We ran HSE12 on AlZr3O [Cmcm] ((001) in-plane biaxial strain of +1.5%) and found that its calculated band gap is 0.0 eV. When Ni3Co4Pt [Pmm2] ((010) in-plane biaxial strain of +1%) is calculated with GGA-PBEsol, the cell volume per atom is 11 Å3/atom. We ran GGA-PBEsol on Zn2CuCaSe4 [I-42m] (+1.2% [110] uniaxial strain) and found that its cell volume per atom is 24 Å3/atom. We ran r²SCAN+D3(BJ) on BiCuO2 [Pma2] (under 5 GPa pressure) (remark: doubtful: the gap is so narrow that the bands may be crossed or inverted) and found that its calculated direct band gap is 0.193 eV. We ran SevenNet-l3i5 (machine-learned potential) on InCuMn2 [F-43m] and found that its lowest optical phonon frequency at Γ (imaginary shown as negative) is 139.1 cm-1. We ran MS0 on TaPCl [Cm] and found that its DOS within ~0.2 eV of E_F is 0.281 states/eV per atom. When PbSi4O9 [P-6c2] is calculated with HSE, the calculated band gap is 4.8 eV. When Rh2CoFe5 [I4/mmm] ((001) in-plane biaxial strain of -1.5%) is calculated with HSE, the DOS within ~0.2 eV of E_F is 0.174 states/eV per atom, the near-E_F spin polarization is 2.41 %, the maximum local spin moment is 3.392 μB, the energy relative to the unstrained structure is 5.794 meV/atom and the average of the two in-plane principal stresses (tension taken as positive) is -4.865 GPa. When AlGa6As6Sb [R3m] ((11-20) in-plane biaxial strain of +3%) is calculated with PET-OMat-S+D3(BJ) (machine-learned potential), the cell volume per atom is 25 Å3/atom. We ran GGA-PBEsol on SnCd2Pb2Se5 [R-3m] (R-3m ordering, 25% unlike pairs) and found that its energy relative to the R-3m ordering with 0% unlike pairs is -3.846 meV/atom. We ran rVV10 on C2N2Te [Cmce] and found that its median of the optical transition energies is 6.574 eV. When MoFeSe4 [P2/c] is calculated with GGA-PBEsol, the Fe-site bond length averaged over the 6 nearest neighbours is 2.336 angstrom. When Sn3Co2Fe3 [R3m] (under 3 GPa pressure) is calculated with r²SCAN, the DOS within ~0.2 eV of E_F is 0.750 states/eV per atom, the near-E_F spin polarization is -42.88 % and the maximum local spin moment is 2.926 μB. We ran GGA-PBEsol on SnCuPtSc [F-43m] and found that its cell volume per atom is 17 Å3/atom. When PtReHf2 [P4/mmm] is calculated with optB88-vdW, the lowest optical phonon frequency at Γ (imaginary shown as negative) is 92.52 cm-1. We ran SevenNet-l3i5 (machine-learned potential) on NiV2TiSi2 [R-3m] and found that its cell volume per atom is 16 Å3/atom. We ran GGA-PBEsol on PbMgNaCs [Ama2] (+0.75% [001] uniaxial strain) (remark: doubtful: the average over energy may be far from the value at the Fermi level itself, and can even change the other way) and found that its DOS within ~0.2 eV of E_F is 0.390 states/eV per atom. When B3N2P [Fmm2] is calculated with r²SCAN+D3(BJ), the calculated direct band gap is 0.749 eV. We ran HSE on magnesium metasilicate post-perovskite ((001) in-plane biaxial strain of -3%) and found that its first-shell Si bond distance (max.) is 1.802 angstrom and its ε_zz (z normal to the (001) plane) is 1.280 %. When C1b MnNiSb ((001) in-plane biaxial strain of +1.5%) is calculated with DFT-LDA, the net spin moment is 1.3 μB/atom. Experiment gives unstrained MnNiSb (F-43m) a saturation moment per atom of 1.34 μB (polycrystal, 5 K, SQUID magnetometry). When MoCr4Hf2Ta [Pmmm] (using the TaNb2Cr4Mo cell parameters) is calculated with GGA-PBEsol, the bulk elastic modulus is 230 GPa. When BaScAgSe3 [P21/m] (-0.8% biaxial strain in the (001) plane) is calculated with r²SCAN, the cell volume per atom is 26 Å3/atom. When CuGa2PS2 [I-4m2] is calculated with GGA-PBEsol, the bulk elastic modulus is 86 GPa. When Al2B4NAs5 [Cm] is calculated with r²SCAN (remark: doubtful: the gap is so narrow that the bands may be inverted), the electron effective mass is 0.35 mₑ. When WSn2S2Se4 [P3m1] (at 3 GPa) is calculated with HSE, the calculated band gap is 0.0 eV. When Cu2Au2La [I4/mmm] is calculated with GAM (remark: doubtful: it relaxed to a cell whose proportions differ from the given one's by over 8%), the DOS within ~0.2 eV of E_F is 0.590 states/eV per atom. When AlAuSc2 [P4/mmm] is calculated with r²SCAN, the bulk elastic modulus is 93 GPa. We ran HSE06+D3 on C14H8S2 [P21/c] and found that its calculated band gap is 3.5 eV. In the lab, it shows an optical gap of 3.25 eV (powder, absorption edge in diffuse reflectance). When PtZrVS6 [P3m1] is calculated with sX-LDA, the calculated band gap is 0.0 eV. We ran r²SCAN+D3(BJ) on C16H4F6P2Te2 [P-1] and found that its cell volume per atom is 13 Å3/atom. When ordered Cr3Sn0.5Si0.5 [P-3] is calculated with r²SCAN (remark: doubtful), the ρ is 7.703 g/cc and the average nearest-neighbor distance ⟨d_NN⟩ is 2.320 angstrom. We ran GGA-PBEsol on VTaHf5C3 [P3m1] and found that its cell volume per atom is 16 Å3/atom.